Zr₃Ti₃GaBiSb [P6̄]; LDA; DOS near EF (about ±0.4 eV) 0.634 states/eV per atom
Ti6V6MnCu2 [Fmmm]; PBEsol; bulk elastic modulus 161 GPa
Hf₂TaSe₃Te₃ [Cm]; MGGAC; DOS near EF (about ±0.4 eV) 0.363 states/eV per atom
SrMgLaIn, (110) film, about 14 Å thick, with Hg for the outermost In; PBEsol; work function Φ 2.98 eV
zircon lutetium orthovanadate, silver atom occupying a vanadium lattice site (Ag_V), 25% Ag-doped; vdW-DF-C09; calculated maximum bandgap in the neighbourhood of the Fermi energy 2.297 eV; calculated gap between the highest occupied and lowest unoccupied levels 0.302 eV [expt.: undoped LuVO4 (I41/amd): band gap 3.79 eV (normal-incidence reflectance maximum)]
La₂Pd₃PtAgGa₃ [Cm]; PET-OMat-S (machine-learned potential); bulk elastic modulus 89 GPa
TaPd₃ [P2₁/m]; PBEsol; lowest zone-center optical phonon frequency (negative if imaginary) 72.57 cm^-1
Ba₂PtSi [R3m], (112̄0)-oriented surface, 4.3-Å-thick slab; HSE06; calculated band gap 0.00 eV
ordered Nb₀.₅Ta₀.₅W [Immm]; HSE06; calculated band gap 0.00 eV
TaMo₇ [R3̄m], tungsten atom occupying a molybdenum lattice site (W_Mo) (site 2 of 4), sublattice concentration 1/28; r2SCAN; substitution energy 0.02 eV
Hf₄AlGe₇ [C2], neutral germanium-on-aluminum antisite defect (Ge_Al), 48-atom simulation cell, with respect to the elemental phases; PBEsol; formation energy 0.14 eV
IrRh₂Co₃Ni₂ [C2/m]; BEEF-vdW (remark: doubtful: it includes the strain energy of another functional's geometry); enthalpy of formation 0.05 eV atom⁻¹